First-principles data

SmRu2Si2 (space group I4/mmm, #139) by DFT (LDA) -> volume per atom 16 A^3/atom
MnIrO4 (space group Cmmm, #65) by DFT (r2SCAN) -> volume per atom 10 A^3/atom
Al2GeSe4 (space group R-3m, #166) by HSE06+D3 -> volume per atom 24 A^3/atom
P4O6 (phosphorus trioxide) (space group P21/m, #11) by r²SCAN+rVV10 -> volume per atom 15 A^3/atom [measured: volume = 16.60 Å³/atom (diffraction)]
Sr3GeO4(O2) (space group Pbcn) by DFT (r2SCAN) -> volume per atom 15 A^3/atom
Ti2Nb2Re2HgBi (space group Cmcm) by DFT (r2SCAN) -> volume per atom 19 A^3/atom
CaSc4Al6O16 (space group C2/m, #12) by DFT (r2SCAN) -> volume per atom 12 A^3/atom
Hf2GeB2 (space group P-6m2, #187) by DFT (r2SCAN) -> volume per atom 13 A^3/atom
Ca4SnTe5 (space group P21/m, #11) by DFT (r2SCAN) -> volume per atom 35 A^3/atom
In2Nb6P3S6 (space group P-62m, #189) by DFT (r2SCAN) -> volume per atom 19 A^3/atom
K3MoO4(OH) (space group Pnma, #62) by hybrid DFT (HSE06) -> volume per atom 19 A^3/atom
BeB2ON2 (space group Cmc21, #36) by DFT (r2SCAN) -> volume per atom 6 A^3/atom
CdIn2GeP4 (space group Pmn21, #31) by hybrid DFT (HSE06) -> volume per atom 24 A^3/atom
SrW2O7 (space group P-1, #2) by DFT (r2SCAN) -> volume per atom 14 A^3/atom
YZrRh2 (space group Fm-3m, #225) by DFT (r2SCAN) -> volume per atom 19 A^3/atom
NbCo2Zn (space group Fm-3m) by DFT (r2SCAN) -> volume per atom 13 A^3/atom